Simulation summary

We ran MACE-MPA-0 (machine-learned potential) on ordered Si0.5Sn0.5 (R-3m, rhombohedral) (ε_[0001] = -0.5%, uniaxial) and found that its atomic volume is 27.0 Å³ per atom.
We ran DFT (r2SCAN) on W2B3 (Imm2, orthorhombic) and found that its atomic volume is 9.7 Å³ per atom.
When tetragonal HfO2 (at 7.5 GPa) is calculated with DFT (PBEsol), the atomic volume is 10.4 Å³ per atom. As measured, HfO2 (P21/c) at ambient pressure has a volume of 11.53 Å³/atom (diffraction).
When Ga3NSb2 (Cm) is calculated with PET-OMAD-S (machine-learned potential), the atomic volume is 21.4 Å³ per atom.
When Sc2O2Te (P-3m1, trigonal) is calculated with DFT-LDA, the atomic volume is 15.0 Å³ per atom.
When NbTi2C2N (Amm2) is calculated with PET-OMat-S (machine-learned potential), the atomic volume is 10.8 Å³ per atom.
We ran HSEsol on C49 TiSi2 (Cmcm) and found that its atomic volume is 13.7 Å³ per atom. Measurements on TiSi2 (Fddd) find a volume of 14.14 Å³/atom (diffraction).
We ran rVV10 on Re3S3SeTe2 (Cm) and found that its atomic volume is 21.8 Å³ per atom.
We ran B1WC on AlCoVLi (F-43m, cubic) (+2.4% (001) biaxial strain) and found that its atomic volume is 11.7 Å³ per atom.
We ran DFT (r2SCAN) on MgCa2S3 (P-3m1, trigonal) and found that its atomic volume is 21.2 Å³ per atom.
When ordered MgSiP0.5Sb0.5As (C2, monoclinic) (-3% (001) biaxial strain) is calculated with DFT (PBEsol), the atomic volume is 23.2 Å³ per atom.
When CdZn8 (I4/mmm) is calculated with MACE-MPA-0 (machine-learned potential), the atomic volume is 15.9 Å³ per atom.
When In2AlLaO6 (R-3, rhombohedral) is calculated with SevenNet-0 (machine-learned potential), the atomic volume is 14.2 Å³ per atom.
We ran DFT (PBEsol) on SnPt5 (P-62m, hexagonal) and found that its atomic volume is 15.8 Å³ per atom.
When ordered PbCdS1.5Te0.5 (Cm, monoclinic) is calculated with hybrid DFT (HSE06), the atomic volume is 26.3 Å³ per atom.
We ran DFT (r2SCAN) on InGeTe2 (R-3m, rhombohedral) and found that its atomic volume is 28.3 Å³ per atom.
When BiCu2LaO2Se2 (P4mm, tetragonal) is calculated with hybrid DFT (HSE06), the atomic volume is 17.8 Å³ per atom.
When Ce2Ru2Zn (Immm) is calculated with r2SCAN-L, the atomic volume is 20.0 Å³ per atom.
When ordered In0.5Al0.5As0.75Sb0.25 (R3m, rhombohedral) (ε_[1-100] = +2%, uniaxial) is calculated with DFT (r2SCAN), the atomic volume is 27.4 Å³ per atom.
When D023 InPd3 (ε_[001] = -1%, uniaxial) is calculated with hybrid DFT (HSE06), the atomic volume is 16.0 Å³ per atom.
When NbLu6O12 (R-3, rhombohedral) is calculated with hybrid DFT (HSE06), the atomic volume is 12.8 Å³ per atom.
We ran PET-MAD-S 1.6 (machine-learned potential) on Ta2TiN3 (P63/mmc) and found that its atomic volume is 10.4 Å³ per atom.
We ran MS-PBEl on SnAgAuBaGe (C2, monoclinic) and found that its atomic volume is 24.6 Å³ per atom.
When PdZrSi (P-62m, hexagonal) is calculated with r2SCAN+rVV10, the atomic volume is 16.3 Å³ per atom.
When Zn4PbS2Se3 (R3m, rhombohedral) is calculated with HISS, the atomic volume is 24.0 Å³ per atom.
We ran hybrid DFT (HSE06) on ordered Mg0.4Hg0.2Zn0.4Te (R3m, rhombohedral) and found that its atomic volume is 32.2 Å³ per atom.
When scheelite-type WBaO4 (I41/a, tetragonal) (at 1.5 GPa) is calculated with DFT (r2SCAN), the atomic volume is 16.5 Å³ per atom.
When TlSr2RbI6 (R3, rhombohedral) is calculated with DFT (PBEsol), the atomic volume is 47.0 Å³ per atom.
When RhSbSe (P213, cubic) (at 10 GPa) is calculated with hybrid DFT (HSE06), the atomic volume is 18.4 Å³ per atom.
We ran hybrid DFT (HSE06) on SnGe2Pb2 (Imm2, orthorhombic) and found that its atomic volume is 32.4 Å³ per atom.
When AuPtRhSc (Pmmm, orthorhombic) is calculated with r2SCAN+SOC, the atomic volume is 15.9 Å³ per atom.
When W3Hf3Ge2Si (P-62m, hexagonal) is calculated with MACE-MPA-0 (machine-learned potential), the atomic volume is 16.7 Å³ per atom.